First-principles data

crystal, symmetry, case, theory, remark, atomic volume [A^3/atom], experiment
CePbAl2O6, R32, -, PBE, -, 11.1, -
Sn (elemental tin), "Pm-3m, #221", -, MACE-MPA-0 (machine-learned potential), -, 29.2, "Sn (I41/amd): volume 27.06 Å³/atom (298 K, diffraction)"
TiO2 (titania), "P3221, #154", -, PET-MAD-S 1.6 (machine-learned potential), -, 19.7, TiO2 (P42/mnm): volume 10.38 Å³/atom (diffraction)
AgCoO2 (silver cobaltite), "P4/mmm, #123", at 4 GPa, PBE, not the ground state, 11.1, -
Li1 Nb1 O1 S1, "Pmm2, #25", uniaxial strain ε = -1.6% along [100], PBE, -, 15.2, -
orthorhombic magnesium germanium nitride, "Pna21, #33", -3% (001) biaxial strain, LDA, -, 11.0, -
ordered MnZr0.5Ti0.5O3, "R3, #146", -, rigid-ion Morse (force field), -, 11.9, -
Pb3 S5 Sn1 Zn1, "I4mm, #107", -, LDA, -, 23.0, -
ordered GeS0.2Se0.2Te0.6, "I4mm, #107", -, PBE, -, 25.7, -
S1 Te1 W1, "R3m, #160", -, PBE+D3(BJ), -, 20.2, -
kesterite-type copper zinc tin sulfide, -, +1.6% (001) biaxial strain, PBEsol, -, 19.7, "unstrained Cu2ZnSnS4 (I-4): volume 20.02 Å³/atom (293 K, diffraction)"
Co4 Ni1 Rh1, "P3m1, #156", uniaxial strain ε = +2.25% along [1-100], PBEsol, -, 11.2, -
ordered CdSe0.5Te0.5, "P3m1, #156", +2.4% (0001) biaxial strain, PBE, -, 34.0, -
Ge1 Pd1 Pt3 Si3, "Pm, #6", +0.5% (010) biaxial strain, rev-vdW-DF2, -, 15.8, -
Al1 Cu1 Ni1, "I4mm, #107", -, PBEsol, -, 11.7, -
ordered Cd0.6Hg0.4Te, "R3m, #160", -, MACE-MPA-0 (machine-learned potential), -, 36.9, -